With PET-OMAD-S (machine-learned potential), we obtain for Cu2AlInTe4 [I-4] a cell volume per atom of 28.3 A^3/atom.

With DFT (PBEsol), we obtain for ScAuGe [P63mc] (+0.5% biaxial strain in the (0001) plane) an E_strain of 0.775 meV per atom and a ⟨σ∥⟩ (tension positive) of 1.355 GPa.

Calculations on NiAs-type PdTe (+1.5% biaxial strain in the (0001) plane) with DFT (PBEsol) yield an a-axis lattice constant of 4.222 Å, a cell parameter along the c axis of 5.535 Å, a D_calc of 9.096 g/cc, a mean nearest-neighbor separation of 2.785 Å, a distance from tellurium to the closest atom in its first coordination shell of 2.803 Å and a maximum first-shell bond length around tellurium of 2.803 Å. Experimentally, unstrained PdTe (NiAs type, P63/mmc) has a = 4.135, c = 5.674 Å. Experimentally, unstrained PdTe (kotulskite, nickeline type, P63/mmc) has a density of 9.18 g/cm³.

Calculations on PbF2 [Fm-3m] with DFT (PBEsol) yield a cell volume per atom of 17.1 A^3/atom. In experiments on it, the volume is 17.38 Å³/atom (diffraction).

Calculations on InAlN2 [R-3m] with DFT (r2SCAN) yield an electron effective mass of 0.20 m_0.

Calculations on AlB2-type VB2 [P6/mmm] (at 5 GPa) with DFT (LDA) yield a computed Eg of 0.00 eV. Experiment gives VB2 (P6/mmm) at ambient pressure a band gap of 0 eV (a metal, no gap).

With DFT (LDA), we obtain for ZrIr2Zn [Fm-3m] a DOS near EF (about ±0.2 eV) of 0.119 states/eV per atom.

Calculations on orthorhombic FeSe2 (+2% uniaxial strain along [001]) with DFT (PBEsol) yield a maximum first-shell bond length around selenium of 2.564 Å and a ⟨ε⊥⟩ of -0.460 %.